DFT results

crystal, space group, system, functional, remark, result, expt.
YInSe3, R3c, -, DD-r²SCANH, -, computed widest gap in the density of states around EF 1.983 eV; computed E_gap (HOMO-LUMO) 1.983 eV, -
In4Ga4Se7Te, Pm, "In-site Pb (site 1 of 4), 1 in 8", r²SCAN0, -, computed widest gap in the density of states around EF 0.340 eV; computed E_gap (HOMO-LUMO) 0.000 eV, -
MgHgSn2As4, I-4, -, HSE06, -, computed widest gap in the density of states around EF 0.396 eV; computed E_gap (HOMO-LUMO) 0.396 eV, -
zirconium diselenide, C2/m, "Se-site Bi, 1 in 24", HSE06+D3(BJ), -, computed widest gap in the density of states around EF 0.218 eV; computed E_gap (HOMO-LUMO) 0.000 eV, undoped ZrSe2 (P-3m1): band gap = 1.18 eV
Bi2Sb4Te9, P3m1, "neutral Te vacancy (site 3 of 9), 45-atom cell", LDA, -, computed widest gap in the density of states around EF 0.332 eV; computed E_gap (HOMO-LUMO) 0.332 eV, -
MgZn3S2Se2, P3m1, "neutral S-site vacancy (site 2 of 4), 64-atom cell", HISS, -, computed widest gap in the density of states around EF 2.354 eV; computed E_gap (HOMO-LUMO) 2.354 eV, -
Ge2Si3, I4_1, -, HSE06, -, computed widest gap in the density of states around EF 1.060 eV; computed E_gap (HOMO-LUMO) 1.060 eV, -
Rb3KZn2Sn2, Pm, "Rb-site Sr (site 3 of 3), 1 in 12", HSE06, -, computed widest gap in the density of states around EF 0.608 eV; computed E_gap (HOMO-LUMO) 0.000 eV, -
gallium nitride, -, -, HSE03, -, computed widest gap in the density of states around EF 2.980 eV; computed E_gap (HOMO-LUMO) 2.980 eV, "band gap = 3.45 eV (298 K, direct)"
Ba2CN2Br2, C2/m, -, HSE06, -, computed widest gap in the density of states around EF 4.977 eV; computed E_gap (HOMO-LUMO) 4.977 eV, -
La3Y2LuO9, P3m1, -, r²SCAN+D3(BJ)-ATM, -, computed widest gap in the density of states around EF 2.238 eV; computed E_gap (HOMO-LUMO) 2.238 eV, -
In6Se5S, P3m1, -, r²SCAN+rVV10, -, computed widest gap in the density of states around EF 0.816 eV; computed E_gap (HOMO-LUMO) 0.816 eV, -
ZnAl2GeN4, I-42m, "P substituting for N, 1 in 20", HSE06, doubtful: the cell isn't fully relaxed, computed widest gap in the density of states around EF 3.293 eV; computed E_gap (HOMO-LUMO) 3.293 eV, -
Cd2Sn2PSb3, C2, "neutral Sn-site vacancy, 32-atom cell", TASK, -, computed widest gap in the density of states around EF 0.568 eV; computed E_gap (HOMO-LUMO) 0.568 eV, -
cadmium stannate, Pbam, "Sn-site Mo, 1 in 4", HSE06, "doubtful: the moment doesn't fit the electron count, so bands are partly filled on this k-mesh", computed widest gap in the density of states around EF 1.133 eV; computed E_gap (HOMO-LUMO) 0.000 eV; total magnetization of the cell 1.5 Bohr magnetons; max. atomic spin moment ms 0.987 Bohr magnetons, -
Pb3CdS2Te2, Pm, "Cd-site Na, 1 in 4", HSE06, -, computed widest gap in the density of states around EF 0.910 eV; computed E_gap (HOMO-LUMO) 0.000 eV, -
copper(III) fluoride, P6_322, "Cu-site Zn, 1 in 6", B3PW91, -, computed widest gap in the density of states around EF 0.733 eV; computed E_gap (HOMO-LUMO) 0.000 eV; total magnetization of the cell 3 Bohr magnetons; max. atomic spin moment ms 1.166 Bohr magnetons, -
Cu2TeBr6, R-3, "neutral Br-site vacancy, 36-atom cell", rVV10, doubtful, computed widest gap in the density of states around EF 0.343 eV, -
CaMgS2O8, P-3m1, "Mg-site Au, 1 in 6", revM06, doubtful, computed widest gap in the density of states around EF 4.365 eV, -
TlMnAlF6, P312, -, LDA, -, computed widest gap in the density of states around EF 2.751 eV; computed E_gap (HOMO-LUMO) 2.751 eV, -
Al2B5N7, Cm, -, GW (G0W0 from r²SCAN), -, computed widest gap in the density of states around EF 3.382 eV; computed E_gap (HOMO-LUMO) 3.382 eV, -
Ga3Al4P6As, Cm, -, HSE06, -, computed widest gap in the density of states around EF 2.182 eV; computed E_gap (HOMO-LUMO) 2.182 eV, -
BaSc2O4, Cmcm, "N substituting for O (next to 3 Sc), 1 in 24", HSE06, -, computed widest gap in the density of states around EF 2.397 eV; computed E_gap (HOMO-LUMO) 2.397 eV; total magnetization of the cell 1 Bohr magnetons; max. atomic spin moment ms 0.548 Bohr magnetons, -
BaZnS2O8, P-3, "neutral O-site vacancy (4-fold site), 36-atom cell", HSE06, -, computed widest gap in the density of states around EF 6.259 eV; computed E_gap (HOMO-LUMO) 6.259 eV, -
CuPbF6, P-1, "neutral Pb-on-Cu antisite, 32-atom cell", r2SCAN, doubtful, computed widest gap in the density of states around EF 0.293 eV, -
CaZnAsH, R-3m, -, HSE06, -, computed widest gap in the density of states around EF 1.483 eV; computed E_gap (HOMO-LUMO) 1.483 eV, -
K4BaU3O12, Im-3m, -, HSE06, -, computed widest gap in the density of states around EF 3.901 eV; computed E_gap (HOMO-LUMO) 3.901 eV, -
Ga2AlP3, P-4m2, "neutral Al-on-Ga antisite (site 2 of 3), 48-atom cell", DD-r²SCANH, -, computed widest gap in the density of states around EF 2.421 eV; computed E_gap (HOMO-LUMO) 2.421 eV, -
CsAgPbF6, P312, "neutral F-site vacancy, 27-atom cell", HSE06, -, computed widest gap in the density of states around EF 2.167 eV; computed E_gap (HOMO-LUMO) 2.167 eV; total magnetization of the cell 1 Bohr magnetons; max. atomic spin moment ms 0.613 Bohr magnetons, -
Cd5ZnSTe5, Pmm2, -, HISS, -, computed widest gap in the density of states around EF 1.810 eV; computed E_gap (HOMO-LUMO) 1.810 eV, -
Al5P3As2, Cm, "P-site Si (site 2 of 3), 1 in 15", LDA, -, computed widest gap in the density of states around EF 1.203 eV; computed E_gap (HOMO-LUMO) 0.000 eV, -
K2NiF4-type dicalcium silicate, -, "Si-site W, 1 in 5", HSE06, -, computed widest gap in the density of states around EF 2.849 eV; computed E_gap (HOMO-LUMO) 1.458 eV; total magnetization of the cell 2 Bohr magnetons; max. atomic spin moment ms 1.460 Bohr magnetons, -